First-principles data

When CdTe (P63mc) is measured, the band gap is 1.47 eV (film, UV-Vis absorption). According to PBE0, wurtzite cadmium(II) telluride (at 2 GPa) has a theoretical smallest valence-to-conduction band gap at the same k-point of 2.172 eV.
Experiment gives AlN (P63mc) a bulk modulus of 201 GPa (ceramic, hot pressed, 1% porosity). According to PBEsol, wurtzite AlN (space group P63mc) has a bulk modulus of 202 GPa.